First-principles data

* hexagonal MoP (P-6m2), (11-20) biaxial strain, ε = +2%: r²SCAN+D3(BJ) cell volume per atom 14.6 Å^3/atom [lab value: unstrained MoP (P-6m2): volume = 14.35 Å³/atom (diffraction)]
* LaAlS3 (R-3c): HSE cell volume per atom 20.3 Å^3/atom
* trigonal Cd5HgS5Te (P3m1), pressure: 4 GPa: Stillinger-Weber (force field) cell volume per atom 24.7 Å^3/atom
* Pb4SSe2Te (Imma), Imma order with 62% unlike pairs: HSE cell volume per atom 30.1 Å^3/atom
* W2CoPt (Pmmm): GGA-PBEsol cell volume per atom 14.0 Å^3/atom
* tetragonal Pt5Ni2 (I4/mmm), uniaxial [110] strain of +1%: HSE (remark: doubtful: the cells may be in different spin or electronic states, so their differences needn't come from the stated change) cell volume per atom 14.2 Å^3/atom
* tetragonal WAl2OF5 (I4mm): r²SCAN cell volume per atom 17.4 Å^3/atom
* monoclinic LaRuPbSi (P2_1/m), uniaxial [010] strain of +2%: PET-OMat-S (machine-learned potential) cell volume per atom 22.9 Å^3/atom
* orthorhombic In3GaTe4 (Pmmm), uniaxial [010] strain of -0.8%: GGA-PBEsol cell volume per atom 28.1 Å^3/atom
* orthorhombic Mo2IrCo2Pt3 (Pmm2): PET-OMat-S (machine-learned potential) cell volume per atom 14.3 Å^3/atom
* CrAlF6 (Fm-3m): GGA-PBEsol cell volume per atom 12.8 Å^3/atom
* Sc2Zn (I4/mmm): r²SCAN cell volume per atom 20.9 Å^3/atom